Cu2Cd Laves phase (space group P6_3/mmc), substitutional Ag on the Cd site, x_Ag = 25% by DFT (PBE) => cell parameter a 5.035 Å, c 8.068 Å, average of the 16 shortest interatomic distances from the doping site 2.958 Å, relative change in volume per atom -1.353 %
HfZr2TiN4 (space group R3m) by DFT (PBE) => cell parameter a 3.188 Å, c 31.12 Å
BP, 2D sheet by DFT (PBEsol) => cell parameter a 3.201 Å, avg. NN distance rNN 1.848 Å, thickness between the outermost atoms 0.000 Å, mean B–neighbor distance (3 nearest neighbors) 1.848 Å
ordered Mg0.5Zn0.5O (space group C2/m) by DFT (PBEsol) => cell parameter a 9.955 Å, b-axis length 3.002 Å, c 8.477 Å
Cd4S2TeSe (space group I-42m), substitutional P on the Te site, 1 out of 4 by DFT (PBEsol) => cell parameter a 5.983 Å, c 12.17 Å, average of the 4 shortest interatomic distances from the doping site 2.495 Å, relative change in volume per atom -2.102 %
LaCrGe3 (space group P63/mmc) by DFT (PBE) => cell parameter a 6.211 Å, c 5.758 Å [expt.: a = 6.2, c = 5.766 Å (single crystal, 295 K, single-crystal X-ray diffraction)]
Hf2S (space group P63/mmc), Se substituting for S, 1 in 8 by DFT (PBE) => cell parameter a 3.394 Å, c 11.89 Å, average of the 6 shortest interatomic distances from the doping site 2.703 Å, relative change in volume per atom 0.980 %
ordered W0.125Mo0.875N (space group P2/m), substitutional O on the N site (site 4 of 4), x_O = 12.5% by DFT (PBE) => cell parameter a 4.955 Å, b-axis length 2.857 Å, c 11.54 Å, average of the 6 shortest interatomic distances from the doping site 2.261 Å, relative change in volume per atom 0.865 %
ordered Sc0.8Ga0.2N (space group C2/m) by DFT (PBE) => cell parameter a 10.46 Å, b-axis length 3.167 Å, c 7.738 Å, crystallographic density Dx 4.726 g/cm³, avg. NN distance rNN 2.220 Å, mean Ga–neighbor distance (6 nearest neighbors) 2.222 Å
AgCu7O4 (space group C2/m) by DFT (PBEsol) => cell parameter a 6.352 Å, b-axis length 5.754 Å, c 8.742 Å
Fe7Co (space group Im-3m), Ni substituting for Co, 1 in 4 by DFT-LDA => cell parameter a 5.512 Å, average of the 8 shortest interatomic distances from the doping site 2.404 Å, relative change in volume per atom -0.032 %
LiZn3 (space group P6_3/mmc) by r2SCAN meta-GGA => cell parameter a 5.436 Å, c 4.311 Å
GeSi3O8 (space group P-4) by DFT (PBEsol) => cell parameter a 4.970 Å, c 7.433 Å
NbSi3C4 (space group P3m1), P substituting for C (site 2 of 4), 1 in 16 by DFT (PBE) => cell parameter a 3.169 Å, c 10.85 Å, average of the 3 shortest interatomic distances from the doping site 2.192 Å, relative change in volume per atom 3.258 %
ordered GaP0.2As0.8 (space group Cm) by r2SCAN meta-GGA => cell parameter a 13.18 Å, b-axis length 3.976 Å, c 9.738 Å
ordered Ge0.625Si0.375 (space group P3m1), substitutional Ga on the Si site (site 1 of 3), x_Ga = 8.33% by DFT (PBEsol) => cell parameter a 3.945 Å, c 12.98 Å, average of the 4 shortest interatomic distances from the doping site 2.422 Å, relative change in volume per atom 0.436 %
TlVO3 (space group Pbcm), substitutional H on the O site (site 3 of 3), 1 out of 24 by DFT (PBEsol) => cell parameter a 5.040 Å, b-axis length 11.12 Å, c 5.796 Å, average distance from the dopant site to its nearest neighbor 1.685 Å, relative change in volume per atom -0.382 %
AgNO2 (space group Imm2), substitutional Cd on the Ag site, 1 out of 8 by r2SCAN+D3(BJ) => cell parameter a 3.206 Å, b-axis length 6.156 Å, c 5.144 Å, average of the 3 shortest interatomic distances from the doping site 2.384 Å, relative change in volume per atom -1.784 %
rock-salt YP (space group Fm-3m) by DFT (PBE) => cell parameter a 5.668 Å, crystallographic density Dx 4.374 g/cm³, avg. NN distance rNN 2.834 Å, mean P–neighbor distance (6 nearest neighbors) 2.834 Å [expt.: a = 5.661 Å (NaCl type), density 4.388 g/cm³ (X-ray)]
Ti2Nb2CN3 (space group I4/mmm) by DFT-LDA => cell parameter a 4.306 Å, c 8.566 Å
PtPd2NiSi4 (space group Pm) by DFT (PBE) => cell parameter a 5.519 Å, b-axis length 3.506 Å, c 5.980 Å
Y2PtZn (space group P4/mmm) by DFT (PBE) => cell parameter a 3.555 Å, c 7.023 Å
InGaPAs (space group R3m) by DFT (PBEsol) => cell parameter a 4.069 Å, c 20.13 Å
B4PN3 (space group P-43m) by DFT (PBE) => cell parameter a 3.896 Å
ZnTe (space group I-4m2), under +1.2% of biaxial strain in the (001) plane by DFT (PBE) => cell parameter a 4.423 Å, c 6.064 Å
C15 ZrMo2 (space group Fd-3m), Ta substituting for Mo, 1 in 16 by DFT (PBEsol) => cell parameter a 7.541 Å, average of the 6 shortest interatomic distances from the doping site 2.697 Å, relative change in volume per atom 0.651 %
Li2TiWO6 (space group R3) by DFT (PBE) => cell parameter a 5.110 Å, c 13.71 Å
Ag (space group R-3m) by r2SCAN meta-GGA => cell parameter a 2.888 Å, c 21.59 Å, crystallographic density Dx 10.34 g/cm³, avg. NN distance rNN 2.888 Å, shortest nearest-neighbor distance 2.888 Å [expt.: Ag (Fm-3m): density 10.51 g/cm³ (99.9% Ag)]
CdO (space group Fm-3m), substitutional P on the O site, 1 out of 16 by DFT (PBE) => cell parameter a 4.835 Å, average of the 6 shortest interatomic distances from the doping site 2.554 Å, relative change in volume per atom 3.316 %
tetragonal WSi2 (space group I4/mmm), Cr substituting for W, under -1.2% of biaxial strain in the (001) plane, 1 in 9 by DFT (PBEsol) => cell parameter a 3.165 Å, c 7.811 Å, average of the 10 shortest interatomic distances from the doping site 2.557 Å, relative change in volume per atom -0.539 %
InAl3N4 (space group P3m1) by DFT (PBEsol) => cell parameter a 3.207 Å, c 10.46 Å, crystallographic density Dx 4.488 g/cm³, avg. NN distance rNN 1.914 Å, mean In–neighbor distance (4 nearest neighbors) 2.096 Å
NiCO3 (space group R-3c) by r2SCAN meta-GGA => cell parameter a 4.597 Å, c 14.61 Å [expt.: a = 4.598, c = 14.723 Å (calcite type, 299 K, X-ray diffraction)]